DFT results

crystal; theory; V/N [A^3/atom]; measured
hexagonal Gd2O3; GGA-PBE; 14.5; Gd2O3 (Ia-3): volume = 15.70 Å³/atom (diffraction)